Experiment gives Fe3Sr3Si2SbO14 (P321) an ordered moment of 4.31 μB (for Fe, 1.8 K, neutron powder diffraction).
Task: estimate the DFT-HSE06 result for Fe-langasite Fe₃Sr₃Si₂SbO₁₄ (parallel spin alignment).
Answer: highest spin moment of any atom 3.850 μ_B

Q: What does PET-OMat-S+D3(BJ) (machine-learned potential) give for AlHg₂LiSe₄ in I-4?
A: The lowest zone-center optical phonon frequency (negative if imaginary) is 25.94 cm⁻¹.